Pd<sub>5</sub>Sn<sub>7</sub> [I4mm, No. 107], -1.5% uniaxial strain along [100] / PET-OMat-S (machine-learned potential) / volume per atom 21.6 Å³/atom
SrMoIr [P4/nmm, No. 129] / DFT (PBEsol) / volume per atom 23.6 Å³/atom
Mg2LiInSe4 [Cm] / DFT (PBEsol) / volume per atom 26.0 Å³/atom
BaY2O4 [Fd-3m], +1.5% biaxial strain in the (110) plane / PET-OMAD-S (machine-learned potential) / volume per atom 17.5 Å³/atom
In<sub>3</sub>GaAl<sub>2</sub>As<sub>6</sub> [P3m1, No. 156] / r²SCAN+D4 / volume per atom 25.4 Å³/atom
Ta<sub>5</sub>W [P-3m1, No. 164], at 16 GPa / r2SCAN meta-GGA / volume per atom 16.5 Å³/atom
NbRhCo<sub>4</sub> [F-43m, No. 216] / DFT-LDA (remark: doubtful) / volume per atom 11.5 Å³/atom
CaF2-type nickel disilicide / PET-OMat-S (machine-learned potential) / volume per atom 13.3 Å³/atom [expt.: volume 13.17 Å³/atom (diffraction)]
CdTi<sub>2</sub>Mo [P4/mmm, No. 123] / WC / volume per atom 16.8 Å³/atom
Ta<sub>5</sub>Si [R-3m, No. 166] / MACE-MPA-0 (machine-learned potential) / volume per atom 17.7 Å³/atom
NbPdGeSi [Pmn2<sub>1</sub>, No. 31] / HISS / volume per atom 16.2 Å³/atom
Ni<sub>6</sub>In<sub>2</sub>N [Fm-3m, No. 225] / DFT (PBEsol) / volume per atom 11.7 Å³/atom
PtAu<sub>3</sub> [Pmmm, No. 47] / MACE-MPA-0 (machine-learned potential) / volume per atom 17.4 Å³/atom
BaCN2 [R-3m] / HSE06 hybrid DFT / volume per atom 20.4 Å³/atom
RbNa<sub>2</sub>H<sub>3</sub> [Immm, No. 71], -0.75% uniaxial strain along [001] / r2SCAN meta-GGA / volume per atom 18.3 Å³/atom
PdAuNiSn [P3m1] / DFT (PBEsol) / volume per atom 17.7 Å³/atom